First-principles data

formula  symmetry  method  remark  highest-frequency Γ mode without LO–TO splitting [cm⁻¹]  observed
ScBiO3  R-3, No. 148  DFT-r2SCAN  without LO-TO splitting  575  -
Pb2HF10P  P-1, No. 2  r2SCAN+rVV10  without LO-TO splitting  1472  -
Mn4OF6  P4_2/nmc, No. 137  r2SCAN+U  without LO-TO splitting  513  -
Nb2O2F3  C2/c, No. 15  DFT-r2SCAN  without LO-TO splitting  749  highest zone-centre phonon = 786 cm⁻¹ (single crystal, 90 K, Raman scattering)